Calculated properties

trigonal Ba3La6CoRu2 (No. 162) by DFT-PBEsol => elastic constant C33 28.36 GPa, elastic constant C44 7.23 GPa, Poisson's ratio (Hill average) 0.303, longitudinal speed of sound in a polycrystal 2.472 km/s, transverse speed of sound in a polycrystal 1.313 km/s, elastic Debye temperature 132.9 K
TaRu (P4/mmm) by WC => volume 15.6 Å³/atom [experiment: volume 15.37 Å³/atom (diffraction)]
tetragonal Li2CaAsP (No. 107) by SCAN+rVV10 => density of states within about 0.2 eV of the Fermi level 0.079 states/eV per atom
InAsSTe2 (Imm2) by DFT-PBEsol => density 6.081 g/cm³, mean distance to the nearest neighbour 2.777 Å, lattice constant a 3.996 Å, lattice constant b 5.816 Å, lattice constant c 22.42 Å, mean distance from the As site to its 6 nearest neighbours 2.839 Å
BaMoPO6 (P312) by DFT-r2SCAN => magnetic moment 0.11 μB/atom
MgSn4S2Te3 (I4/mmm) by DFT-PBEsol => formation energy -0.41 eV/atom
cubic ReSTe (No. 216), -3% strain applied along the [110] axis by DFT-PBEsol => energy relative to the unstrained cell 7.525 meV/atom, uniaxial stress, positive in tension -3.985 GPa
tetragonal NbPdAg (No. 107) by DFT-PBEsol => mean Fermi velocity 1.929 10⁵ m/s
monoclinic Mn2SiGe (No. 4) by DFT-HSE06 => density of states within about 0.2 eV of the Fermi level 0.414 states/eV per atom, spin polarisation near the Fermi level -25.93 %, largest spin moment on one atom 3.890 μB
tetragonal CaLa2Nb2O9 (No. 139) by MACE-MPA-0 (machine-learned potential) => lowest optical phonon at the zone centre (negative if imaginary) -118.2 cm⁻¹
monoclinic Lu2NbVO8 (No. 5) by CAM-B3LYP => onset of strong absorption (10 per μm) 7.644 eV, reflectance at 589 nm 11.38 %, refractive index at 589 nm 2.018, extinction coefficient at 589 nm 0.000, refractive index at 193 nm 2.325, extinction coefficient at 193 nm 0.000
CrCoAl (I4mm) by DFT-r2SCAN => density of states within about 0.2 eV of the Fermi level 0.956 states/eV per atom, mean Fermi velocity 1.544 10⁵ m/s, shear modulus (Hill average) 120.6 GPa, Young's modulus (Hill average) 304.0 GPa, elastic constant C11 395.4 GPa, elastic constant C12 87.88 GPa
rhombohedral Ga5N2As3 (No. 160) by DFT-r2SCAN => density 5.555 g/cm³, mean distance to the nearest neighbour 2.171 Å, lattice constant a 3.698 Å, lattice constant c 45.54 Å, mean distance from the As site to its 4 nearest neighbours 2.373 Å
orthorhombic Cu4Zn2SiGeO4Te4 (No. 38) by DFT-r2SCAN => density of states within about 0.4 eV of the Fermi level 0.215 states/eV per atom
monoclinic C2H6Cd (No. 14), at a pressure of 4 GPa by r²SCAN+D4+SOC => theoretical band gap 4.17 eV
monoclinic Ga8Te5Se3 (No. 6), Pm atomic arrangement with 36% mixed pairs by rev-vdW-DF2 (remark: doubtful: the gap is so narrow that the bands may be inverted) => electron effective mass 0.13 m_e
orthorhombic BiCl3 (No. 59) by r²SCAN+D3(BJ) => theoretical smallest direct gap 3.717 eV
monoclinic La2Bi4O9 (No. 5) by DFT-r2SCAN => volume 16.8 Å³/atom
In2Ga3P5 (Imm2), -0.8% biaxial strain in the (100) plane by r²SCAN+D4 => volume 21.8 Å³/atom
trigonal Mg2SnS4 (No. 164) by GLLB-SC => electron effective mass 0.33 m_e
monoclinic Pb2HgZnSe4 (No. 6) by GLLB-SC => theoretical smallest direct gap 2.201 eV
NiAuSn6 (R-3) by DFT-PBEsol => density of states within about 0.2 eV of the Fermi level 0.423 states/eV per atom
monoclinic C5FeS5 (No. 15), at a pressure of 6 GPa by rVV10 => hole mass (harmonic mean over directions) 1.199 m_e
Sr3Ge2O7 (I4/mmm) by DFT-PBEsol => electron effective mass 0.35 m_e
monoclinic AgS2O5 (No. 15) by HSE06+D3(BJ) => theoretical band gap 0.00 eV
cubic RhAl2 (No. 225) by RPA@r²SCAN => formation energy -0.66 eV/atom
UCoGa (P-62m) by SevenNet-l3i5 (machine-learned potential) => formation energy -0.33 eV/atom
orthorhombic Pb2SnS3 (No. 59) by DFT-PBEsol => formation energy -0.53 eV/atom
RbCO (I4/mmm) by r²SCAN+rVV10 => electron effective mass 0.61 m_e
monoclinic BeMg2Zn2SeTe4 (No. 8) by PET-OMat-S+D3(BJ) (machine-learned potential) => lowest optical phonon at the zone centre (negative if imaginary) 25.69 cm⁻¹
SnTe, two-dimensional structure by DFT (LDA) => electron affinity 3.67 eV
tetragonal TiVGe (No. 139) by DFT (LDA) => theoretical band gap 0.00 eV